DFT results

With r²SCAN, we obtain for cubic BaHfO6SrZr (F-43m) a theoretical density of 6.825 g cm⁻³, a nearest-neighbor distance averaged over all atoms of 2.244 Å, a unit-cell parameter a of 8.315 Å, an average distance from Hf to its 6 nearest neighbors of 2.067 Å and an average distance from Zr to its 6 nearest neighbors of 2.091 Å.
Calculations on Cs2TiF6 (P-3m1) with SevenNet-0 (machine-learned potential) yield an average volume per atom of 19.7 Å^3/atom. Experimentally, it has a volume of 18.59 Å³/atom (295 K, diffraction).
Calculations on a (11-20)-oriented surface of rhombohedral BiSb (R3m) (6.7 Å film) with GGA-PBE yield an ionization potential of 4.57 eV.
Calculations on a two-dimensional (2D) nanosheet of MoS6TaW with GGA-PBEsol yield a density of states within about 0.4 eV of the Fermi energy of 0.308 states/eV per atom.
Calculations on a (110)-oriented surface of orthorhombic GePd4Pt2Si2 (Amm2) (6.9 Å film) with r²SCAN yield a density of states within about 0.2 eV of the Fermi energy of 0.297 states/eV per atom.
Calculations on a Ge_As center in hexagonal As2Hf3S3 (P-62m) (1 in 6) with GGA-PBE yield a unit-cell parameter a of 7.176 Å, a cell length c of 3.687 Å, a ⟨d_NN⟩ (dopant site, 6-fold coordination) of 2.887 Å and a ΔV_atom/V_atom of -0.105 %.
With GGA-PBE, we obtain for an Al_Sn center in rhombohedral GeSi8Sn (R3m) (1 in 4) a substitutional energy of -0.26 eV.
Calculations on a (11-20)-oriented surface of trigonal Hg2S2SeZn (P3m1) (10.4 Å film) with HSE06+D4 yield a computed lowest direct band-gap energy E_dir of 1.526 eV.
Calculations on a C_N center (next to 1 Al and 3 Ga) in trigonal AlGaInN3 (P3m1) (5.56% C) with GGA-PBEsol (remark: doubtful) yield a total magnetization of the cell of 0.248 μ_B and a max. atomic spin moment m_s of 0.046 μ_B.
Calculations on rhombohedral O3RuTi (R3c) with GGA-PBEsol yield an average volume per atom of 10.0 Å^3/atom.
Calculations on the (10-10) surface of Sn2CGe (P63mc) (6.8 Å film) with PET-OMat-S (machine-learned potential) yield a surface energy of 0.55 J/m2.
Calculations on a F_C center (site 2 of 2) in trigonal CMoNTi (P3m1) (1 in 8) with GGA-PBEsol yield a substitutional energy of -2.26 eV.
Calculations on a (100)-oriented surface of tetragonal As2Mo (I4/mmm) (8.4 Å film) with RPBE (remark: doubtful: it includes the strain energy of another functional's geometry) yield a surface energy of 0.68 J/m2.
With GGA-PBE, we obtain for a (001)-oriented surface of B1 OZn (8.5 Å film) an ionization potential of 5.12 eV. When OZn (P63mc) is measured, the ionisation energy is 7.47 eV.
With WC, we obtain for a (110)-oriented surface of zinc blende BiGa (4.6 Å film) a surface energy of 0.37 J/m2.
With GGA-PBEsol, we obtain for the (100) surface of YSc4N5 (C2/m) (13.9 Å film) a computed lowest direct band-gap energy E_dir of 0.246 eV.
With PET-MAD-S 1.6 (machine-learned potential), we obtain for hexagonal AlMg6Sn (P-6m2) a B_0 of 44 GPa.
With GGA-PBE, we obtain for a (0001)-oriented surface of ilmenite-type NiO3Ti (9.2 Å film) an electron affinity (EA) of 4.83 eV.
With r²SCAN, we obtain for a neutral Zn_S center in monoclinic SSeTe2Zn4 (Cm) (32-atom cell, from the pure elements) a ΔE_f of 4.44 eV.
Calculations on WC-type TaC (P-6m2) with LAK yield an average volume per atom of 11.8 Å^3/atom. When TaC (Fm-3m) is measured, the volume is 11.04 Å³/atom (diffraction).
With revPBE, we obtain for a sheet of Sn2Pt2Se3S5 (remark: doubtful: it includes the strain energy of another functional's geometry) a formation energy from the elements of -0.31 eV/atom.
With GGA-PBE, we obtain for a Hg_Al center in orthorhombic AlGaN2 (C222) (under -0.5% of biaxial strain in the (110) plane ({100} on the underlying cubic axes), 1 in 8) a unit-cell parameter a of 4.458 Å, a unit cell dimension b of 4.609 Å, a cell length c of 4.440 Å, a ⟨d_NN⟩ (dopant site, 4-fold coordination) of 2.226 Å and a ΔV_atom/V_atom of 2.363 %.
Calculations on a two-dimensional (2D) nanosheet of triclinic MnS2 (P-1) (2 layers) with GGA-PBE (remark: doubtful) yield an ionization potential of 5.51 eV.
Calculations on a two-dimensional (2D) nanosheet of BrCrS with rev-vdW-DF2 yield an ionization potential of 5.90 eV.